Calculated properties

According to HSE06, magnesium hexafluorotitanate [Fm-3m] has a calculated band gap of 6.87 eV.

According to TM, MgAl2O4 [Cmcm] (+0.5% uniaxial strain along [001]) has a calculated band gap of 5.27 eV.

At the HSE06 level, ZrV2N3 [R32] (same cell size and shape as ZrNb2N3) shows a calculated band gap of 0.00 eV.

According to PBEsol+DMFT, Co2FeAl [Fm-3m] (-3.6% uniaxial strain along [001]) has a calculated band gap of 0.00 eV.

According to PBEsol, Ba2MgF6 [I4/mmm] (+1.5% (001) biaxial strain, out-of-plane dimension fixed) has a calculated band gap of 6.91 eV.

At the HSE06 level, TiSnTaS6 [P3m1] shows a calculated band gap of 0.00 eV.

At the HSE06 level, Zr5Ag [P4/mmm] shows a calculated band gap of 0.00 eV.

According to HSE12s+SOC, InCu3O2 [R-3m] (under 10 GPa) has a calculated band gap of 0.00 eV.

At the r²SCAN0 level, PbMgSeTe [R3m] (same cell size and shape as PbCdSeTe) shows a calculated band gap of 1.78 eV.

At the LDA level, TaMoW2 [Fm-3m] (on the lattice of TaNbW2) shows a calculated band gap of 0.00 eV.

At the DD-r²SCANH level, CdMg2O3 [P-3m1] shows a calculated band gap of 4.65 eV.

According to LDA, titanium disulfide [P42/mnm] (under 4 GPa) has a calculated band gap of 0.00 eV. When TiS2 (P-3m1) at ambient pressure is measured, the band gap is 0.2 eV (approximate, degenerate semiconductor).

At the PBEsol level, wurtzite CdS [P63mc] (+2% uniaxial strain along [0001], other dimensions held) shows a calculated band gap of 1.01 eV. In the lab, unstrained CdS (wurtzite, P63mc) shows a band gap of 2.45 eV.

At the HISS level, RbLiTeI6 [P312] shows a calculated band gap of 2.94 eV.

According to HSE06, scandium(III) sulfide [R-3c] has a calculated band gap of 2.59 eV. In the lab, Sc2S3 (Fddd) shows a band gap of 2.8 eV.

At the HSE06 level, KAuCl2 [C2/m] shows a calculated band gap of 5.05 eV.

According to HSE06, B11 TiCu has a calculated band gap of 0.00 eV.

At the HSE06 level, Y4Ga2O [I4/mmm] shows a calculated band gap of 0.00 eV.

According to WC, Ba4Te3Se [Pm-3m] (on the lattice of Ba4PoTe3) has a calculated band gap of 1.72 eV.

At the r²SCAN+D3(BJ)-ATM level, sulfur dioxide [P212121] (under 4 GPa) shows a calculated band gap of 2.47 eV.

According to HSEsol, hexagonal gallium(III) sulfide [P61] (-1% isotropic strain within the (11-20) plane) has a calculated band gap of 2.89 eV. When unstrained Ga2S3 (Cc) is measured, the band gap is 3.4 eV.

At the PBEsol+DMFT level, 1T-MoTe2 [P-3m1] (on the lattice of VTe2) shows a calculated band gap of 0.00 eV. In experiments on unstrained MoTe2 (2H hexagonal, P63/mmc), the band gap is 0.83 eV.

According to HSE06, CoNiZnSn [F-43m] has a calculated band gap of 0.00 eV.

At the PBEsol level, C3Si7 [I-4m2] shows a calculated band gap of 0.00 eV.